Calculated properties

Q: What does GW (G0W0 from PBE) give for AlN (Fm-3m) (-1.5% biaxial strain in the (110) plane)?
A: The computed min. direct gap is 7.409 eV.
In the lab, AlN (F-43m) shows a smallest direct gap of 5.93 eV (film, spectroscopic ellipsometry).

Task: estimate the WC result for Ba2CrVS6 (P-3m1) (remark: doubtful: it includes the strain energy of another functional's geometry).
Answer: enthalpy of formation -1.53 eV atom⁻¹

Task: estimate the DFT (PBE) result for Mn2ZrSnO6 (R3).
Answer: volume per atom 12.2 Å3/atom

Task: estimate the SevenNet-0 (machine-learned potential) result for HfZr4C2P3 (R-3m).
Answer: elastic stiffness constant C44 116.0 GPa, isotropic Poisson ratio (VRH) 0.271, polycrystalline longitudinal sound velocity 6.187 km s⁻¹, polycrystalline shear wave velocity 3.470 km s⁻¹ and Debye temperature from elastic constants 454.3 K

Task: estimate the DFT (PBEsol) result for Mg2Co3Ni3C2 (Pmmm).
Answer: volume per atom 10.5 Å3/atom

Task: estimate the DFT (r2SCAN) result for ordered MnGa0.5Al0.5Sn (P4mm).
Answer: computed electronic band gap 0.00 eV

Task: estimate the DFT (PBEsol) result for InGa5N3Sb3 (Cm).
Answer: ρ_calc 6.161 g/cm3, mean distance to the closest neighbouring atom 2.145 Å, a-axis length 18.97 Å, lattice parameter b 3.233 Å, length of lattice vector c 7.776 Å and β (conventional cell) 100.1 deg

Q: What does DFT (PBEsol) give for YScGa4N6 (Cm) (+2.4% biaxial strain in the (001) plane)?
A: The computed min. direct gap is 2.161 eV.

Q: What does rigid-ion Morse (force field) give for Sr2TiSnO6 (Fm-3m) ((001)-plane biaxial strain: +1%)?
A: The energy relative to the unstrained structure is 2.173 meV per atom and the ⟨σ_∥⟩ (tension positive) is 2.686 GPa.

Q: What does DFT (PBEsol) give for ordered YSc2.5In0.5N4 (C222)?
A: The enthalpy of formation is -1.71 eV atom⁻¹.

Q: What does DFT (r2SCAN) give for Mg2MnSe3 (C2/m) ((100)-plane biaxial strain: +2%)?
A: The largest local magnetic moment (spin contribution) is 4.399 μB.

Task: estimate the DFT (PBE) result for InAlO3 (P63/mmc) (+2% biaxial strain in the (10-10) plane).
Answer: length of lattice vector c 12.26 Å, ρ_calc 5.491 g/cm3, mean distance to the closest neighbouring atom 1.965 Å, smallest first-neighbour distance of aluminum 1.884 Å, first-shell Al bond distance (max.) 1.933 Å and strain along the (10-10) plane normal -1.822 %